DFT results

- HfZr3N4 [C2/m], +1.2% uniaxial strain along [100]: PET-OMat-S (machine-learned potential) ΔE vs. the undeformed cell 1.605 meV per atom, applied uniaxial stress (σ > 0 for tension) 3.530 GPa
- hexagonal manganese zinc selenide MnZnSe2 [P-6m2]: MACE-MPA-0 (machine-learned potential) Voigt–Reuss–Hill shear modulus 12.72 GPa, Young's modulus (Voigt–Reuss–Hill average) 35.23 GPa, elastic stiffness constant C11 77.41 GPa, elastic stiffness constant C12 65.78 GPa, elastic stiffness constant C13 31.90 GPa, elastic stiffness constant C33 62.38 GPa
- rhombohedral SnBiSbS4 [R3m]: DFT (LDA) B0 50 GPa
- 2H-NbSe2, (0001) plane strained biaxially by -1%: r2SCAN+D3(BJ) DOS within ~0.2 eV of EF 0.851 states/eV per atom, ΔE vs. the undeformed cell 2.902 meV per atom, average in-plane stress (tensile positive) -2.065 GPa
- orthorhombic strontium lead tin oxide SrPbSn2O6 [Pmm2], cell parameters taken from BaPbSn2O6: DFT-PBE nearest-neighbor distance averaged over all atoms 2.183 Å, average of the 12 shortest interatomic distances from the Sr site 2.917 Å
- Pb3HfNb2O9 [Cmmm], at 6 GPa: DFT-PBEsol unit cell dimension a 5.743 Å, b-axis lattice constant 16.95 Å, c lattice constant 4.021 Å, mass density 9.587 g/cm³, nearest-neighbor distance averaged over all atoms 2.162 Å, average of the 6 shortest interatomic distances from the Nb site 2.000 Å
- NdGa [Cmcm], -1% biaxial strain in the (010) plane: DFT-PBE unit cell dimension a 4.497 Å, b-axis lattice constant 11.41 Å, c lattice constant 4.147 Å, mass density 6.677 g/cm³, nearest-neighbor distance averaged over all atoms 2.892 Å, shortest Ga nearest-neighbour distance 2.620 Å [measured: NdGa (Cmcm): a = 4.435, b = 11.23, c = 4.182 Å (diffraction, on the paper's own axes)]
- AuAlAsBr [R3m]: SevenNet-0 (machine-learned potential) lowest ω_opt(Γ) (< 0 if imaginary) -42.64 cm-1